DFT results

When ordered InP0.4As0.6 (space group Imm2, No. 44) is calculated with GFN1-xTB (tight binding) (remark: without LO-TO splitting), the highest zone-center phonon is 341 cm⁻¹.
When Ag4NBr (space group P-43m, No. 215) is calculated with PET-OMat-S (machine-learned potential) (remark: without LO-TO splitting), the highest zone-center phonon is 537 cm⁻¹.
We ran MACE-MPA-0 (machine-learned potential) on SrCaSTe (space group R3m, No. 160) (remark: without LO-TO splitting) and found that its highest zone-center phonon is 192 cm⁻¹.
When copper indium ditelluride (CuInTe2) (space group C2/m, No. 12) is calculated with PET-MAD-S 1.6 (machine-learned potential) (remark: without LO-TO splitting), the highest zone-center phonon is 145 cm⁻¹.
When Mn6SnBi (space group P-6m2, No. 187) is calculated with PET-OMat-S (machine-learned potential) (remark: without LO-TO splitting), the highest zone-center phonon is 329 cm⁻¹.
We ran GGA-PBE on marcasite-type ruthenium diantimonide (space group Pnnm, No. 58) (remark: without LO-TO splitting) and found that its highest zone-center phonon is 233 cm⁻¹.
When a two-dimensional crystal of vanadium(IV) sulfide (VS2) (+1.5% in-plane uniaxial strain perpendicular to the shortest lattice vector) is calculated with revPBE (remark: without LO-TO splitting), the highest zone-center phonon is 410 cm⁻¹.
We ran MACE-MPA-0 (machine-learned potential) on CoCuIn3 (space group P3m1, No. 156) (remark: without LO-TO splitting) and found that its highest zone-center phonon is 192 cm⁻¹.
When niobium monohydride (NbH) (space group I4/mmm, No. 139) (biaxial ε_∥ = -1.5%, (001) plane) is calculated with GGA-PBEsol (remark: without LO-TO splitting), the highest zone-center phonon is 1487 cm⁻¹.
We ran GFN1-xTB (tight binding) on 2H-tungsten(IV) selenide (space group P6_3/mmc, No. 194) (at 1.5 gigapascals) (remark: without LO-TO splitting) and found that its highest zone-center phonon is 314 cm⁻¹. Measurements on WSe2 (P63/mmc) at ambient pressure find a highest zone-centre phonon of 310 cm⁻¹ (resonant Raman scattering).
When w-boron nitride (biaxial ε_∥ = +2%, (10-10) plane) is calculated with GGA-PBE (remark: without LO-TO splitting), the highest zone-center phonon is 1085 cm⁻¹. Measurements on unstrained BN (hexagonal layered (h-BN), P63/mmc) find a highest zone-centre phonon of 1365 cm⁻¹ (powder, Raman spectroscopy).
When Nb4BCS2 (space group P-3m1, No. 164) is calculated with SevenNet-0 (machine-learned potential) (remark: without LO-TO splitting), the highest zone-center phonon is 468 cm⁻¹.
When NiSi2 (space group Fm-3m) (+2% uniaxial strain along [111]) is calculated with GGA-PBE (remark: without LO-TO splitting), the highest zone-center phonon is 313 cm⁻¹.
When BaHfN2 (space group R3m, No. 160) (biaxial ε_∥ = -2.4%, (0001) plane) is calculated with GGA-PBEsol (remark: without LO-TO splitting), the highest zone-center phonon is 792 cm⁻¹.
When ordered Mg0.5Zn0.5O (space group P-6m2, No. 187) (+1.6% uniaxial deformation along [0001]) is calculated with PET-OMAD-S (machine-learned potential) (remark: without LO-TO splitting), the highest zone-center phonon is 518 cm⁻¹.
When Li4VO4 (space group I-4, No. 82) is calculated with PET-OMat-S (machine-learned potential) (remark: without LO-TO splitting), the highest zone-center phonon is 714 cm⁻¹.
We ran GGA-PBEsol on ordered Si0.5Ge0.5O2 (space group I4_1md, No. 109) (remark: without LO-TO splitting) and found that its highest zone-center phonon is 878 cm⁻¹.
When Ca4CSeI2 (space group C2/m) is calculated with MACE-MPA-0 (machine-learned potential) (remark: without LO-TO splitting), the highest zone-center phonon is 347 cm⁻¹.
We ran GGA-PBE on Sr2MgBiO6 (space group Fm-3m) (remark: without LO-TO splitting) and found that its highest zone-center phonon is 677 cm⁻¹.
We ran MACE-MPA-0 (machine-learned potential) on AgAlMo2O8 (space group P2, No. 3) (remark: without LO-TO splitting) and found that its highest zone-center phonon is 806 cm⁻¹.
When lithium nitrate (LiNO3) (space group R-3c, No. 167) is calculated with GGA-PBE (remark: without LO-TO splitting), the highest zone-center phonon is 1334 cm⁻¹. In experiments on LiNO3 (R-3c), the highest zone-centre phonon is 1385 cm⁻¹ (single crystal, polarized Raman spectroscopy).
We ran GGA-PBE on NaAs (space group P4/mmm, No. 123) (remark: without LO-TO splitting) and found that its highest zone-center phonon is 206 cm⁻¹.
When Cs2AgInCl6 double perovskite (space group Fm-3m) is calculated with GGA-PBE (remark: without LO-TO splitting), the highest zone-center phonon is 255 cm⁻¹. As measured, Cs2AgInCl6 (Fm-3m) has a highest zone-centre phonon of 298 cm⁻¹ (powder, Raman spectroscopy).
We ran PET-OMat-S (machine-learned potential) on ordered W0.25Mo0.75N (space group P3m1, No. 156) (P3m1-type order, 12% pairs of dissimilar atoms) (remark: without LO-TO splitting) and found that its highest zone-center phonon is 612 cm⁻¹.